Simulation summary

compound	space group	system	functional	remark	result	measured
CaF2-type cobalt disilicide	-	-	a Pourbaix diagram (r2SCAN, with tabulated energies of ions and oxides)	-	largest share of its atoms other than O and H that dissolve or leave as gas at pH 0 from −0.2 to 0.2 V 100 %; volume of the solids with oxygen that it turns into where it is least stable at pH 0 from −0.2 to 0.2 V, over its own 0.00; largest driving force to decompose in water at pH 0 from −0.2 to 0.2 V 3.29 eV per atom	-
cubic GaCuMn2	Fm-3m	-	r²SCAN	-	gain of a non-collinear order over the lowest collinear one 71.2 meV per magnetic atom; gain of a non-collinear order with the crystal held 65.8 meV per magnetic atom; gain of a non-coplanar order over the lowest flat or collinear one 0.0 meV per magnetic atom; gain of the lowest order found, collinear or not, over the try's own 71.2 meV per magnetic atom; angle between the nearest spins that lie on no one line 99 °; net moment per magnetic atom with spins free to turn 2.41 μB	-
chalcopyrite AgGaS2	I-42d	-	r2SCANh	-	energy of formation -0.7 eV per atom	formation enthalpy -302.8 kJ/mol, or -0.7846 eV/atom (298 K, EMF)
CoRuBO5	P4/nmm	-	r2SCAN+U	-	energy of formation -1.5 eV per atom	-
orthorhombic MoFeF6(101) slab	Imma	-	r2SCAN+U	may be polar	surface energy 0.6 J/m²	-
monoclinic FeBi2O5	P21	-	r2SCAN+U+rVV10	-	energy of formation -1.4 eV per atom	-
monoclinic SnGaBi2Te6	Cm	-	r2SCAN+rVV10	-	net moment 0.0 μB per atom	-
cubic osmium diselenide(110) slab	Pa-3	-	r2SCAN+rVV10	-	surface energy 1.8 J/m²	-
orthorhombic Al2Co3B2	Cmmm	-	r2SCAN with spin-orbit coupling in second variation	-	orbital moment of the most magnetic atom in r2SCAN 0.025 μB	-
trigonal Fr3TeO3I	P3	-	r2SCANh	-	computed least direct gap 4.88 eV; computed band gap with spin-orbit coupling 4.56 eV; density 5.09 g/cm³; energy above competing phases 44 meV/atom	-
cubic Cu5Ti	F-43m	-	the RPA on formation and cohesion (on r2SCAN's orbitals)	from hcp Ti	formation energy by the RPA 0.00 eV per atom	-
tetragonal NbHfS	P4/nmm	-	r²SCAN	-	net moment 0.0 μB per atom	-
orthorhombic perovskite lanthanum vanadium trioxide	-	gap: own, wavelength: 589, thickness: 500	r2SCAN+U with independent particles and r2SCAN+U's gap, at long wavelengths	-	long-wave refractive index by independent particles 2.54; long-wave birefringence by independent particles 0.358	-
orthorhombic Cu2SiO3	Cmcm	-	r²SCAN	-	energy of formation -1.6 eV per atom	-
monoclinic Mo4YN5	P2/c	-	r²SCAN	-	energy of formation -0.8 eV per atom	-
rhombohedral Pb2Ra5Te4	R-3m	-	r²SCAN	-	volume 46 Å³ per atom	-
rhombohedral WB6	R-3m	-	r²SCAN	-	volume 8 Å³ per atom	-
Au2Sn2O3	P1	-	r2SCAN+rVV10	-	volume 15 Å³ per atom	-
monoclinic K2Ca(SO4)2·H2O	P21/m	-	HSE	-	computed least direct gap 7.60 eV	-
monoclinic AlInO3	C2/m	-	r²SCAN	-	density 5.35 g/cm³; cohesive energy 5.45 eV/atom	-
Li5Fe3Ti2O10	P1	-	a test of r2SCAN+U's magnetic order (no splitting calculated)	-	mean altermagnetic splitting in HSE06 0.000 eV	-
trigonal Rh4Fe2Ti2LiGe3	P-3m1	-	GGA-PBEsol	-	energy of formation -0.7 eV per atom	-
orthorhombic Au3Ag5Si2	Imma	-	r²SCAN	-	net moment 0.0 μB per atom	-
tetragonal Cu2BaTe2(101) slab	I4/mmm	-	r2SCAN+rVV10	-	surface energy 0.5 J/m²	-
rhombohedral calcium titanium trioxide	R3c	-	r²SCAN	-	net moment 0.0 μB per atom	-
hexagonal Mo3C2H	P63/mmc	-	GGA-PBEsol	-	net moment 0.0 μB per atom	-
monoclinic HgGeBr4	P21/m	no spin	r2SCAN+rVV10	-	volume 31 Å³ per atom	-
Fe5Si3	Pbam	(010) surface	r²SCAN	-	work function 4.6 eV	-
monoclinic Mg3LaN3	P2/c	-	r²SCAN	-	energy of formation -1.0 eV per atom	-
tetragonal RhCo4(231) slab	I4/m	-	r²SCAN	-	surface energy 2.4 J/m²	-
monoclinic VNbO5	C2/m	-	r²SCAN	-	shear modulus 51 GPa; Young's modulus 133 GPa	-
trigonal Ni11Sb	P-3m1	-	r²SCAN	-	largest atomic moment 0.86 μB; magnetisation 0.58 T; size of the spin polarisation at Fermi level 69 %; lead of parallel spins over the best other order 35 meV per magnetic atom	-